Computed values

- AgI [F-43m]: PBE+D3 volume per atom 34.4 Å^3/atom; vs observed: volume 34.31 Å³/atom (diffraction)